With BEEF-vdW, we obtain for BaZnTe2O7 in Ama2 (at 7.5 GPa) a volume of 14 Å³ per atom. As measured, BaZnTe2O7 (Ama2) at ambient pressure has a volume of 14.12 Å³/atom (296 K, diffraction). With HISS+SOC, we obtain for MgPt2In in I4/mmm a density of states within about 0.2 eV of the Fermi level of 0.177 states/eV per atom and a mean Fermi velocity of 13.06 10⁵ m/s. With r2SCAN+rVV10, we obtain for GeAs2Te4 in R-3m (+2.4% biaxial strain in the (0001) plane) a lattice constant a of 4.184 Å, a lattice constant c of 39.14 Å, a density of 6.154 g/cm³, a mean distance to the nearest neighbour of 2.902 Å, a shortest distance from As to its first shell of neighbours of 2.857 Å and a longest distance from As to its first shell of neighbours of 3.024 Å. When unstrained GeAs2Te4 (trigonal, R-3m) is measured, a = 4.083, c = 40.38 Å and the density is 6.26 g/cm³ (X-ray density). With r2SCAN meta-GGA, we obtain for Fe2Cu3 in I4/mmm a formation energy of 0.1 eV per atom. With DFT-LDA, we obtain for Ti3Zn2Ge in P4/mmm a magnetic moment of 0.0 μB per atom. With RS-DDH, we obtain for half-Heusler TiPtGe in F-43m (+1.6% biaxial strain in the (001) plane) a calculated smallest direct gap of 2.040 eV. With HSE06 hybrid DFT, we obtain for Cs2K2Mg4SbAs3 in I4mm (remark: without LO-TO splitting) a highest zone-center phonon of 311 cm⁻¹. With r2SCAN+SOC, we obtain for HfTiAg4Al2 in P-6m2 a volume of 18 Å³ per atom. Calculations on PtNi3 in R-3m (+3% shear strain between [1-100] and [0001]) with vdW-DF2 yield a magnetic moment of 0.6 μB per atom. Measurements on unstrained Ni0.75Pt0.25 (alloy) find a saturation moment per atom of 0.44 μB. Calculations on Ba2SiGeO6 in P21 with vdW-DF2 yield an electron effective mass of 0.46 electron masses. With SevenNet-l3i5+D3(BJ) (machine-learned potential), we obtain for HfS2 in R-3m a volume of 22 Å³ per atom. Calculations on MnNi2Al in Fm-3m with DFT-LDA yield a density of states within about 0.2 eV of the Fermi level of 0.710 states/eV per atom, a mean Fermi velocity of 3.860 10⁵ m/s, a spin polarisation near the Fermi level of -32.61 % and a largest spin moment on one atom of 3.056 μB. With LDA (VWN), we obtain for Fe3Al2Pb in P-3m1 a magnetic moment of 0.2 μB per atom. With DFT-LDA, we obtain for SrCaCuGa in Amm2 a volume of 25 Å³ per atom. Calculations on Mn5Al in P4/mmm with DFT-LDA (remark: doubtful) yield a calculated band gap of 0.0 eV. Calculations on Ge3Sn6C in R3m (at 1.5 GPa) with DFT-LDA yield a density of states within about 0.2 eV of the Fermi level of 0.128 states/eV per atom.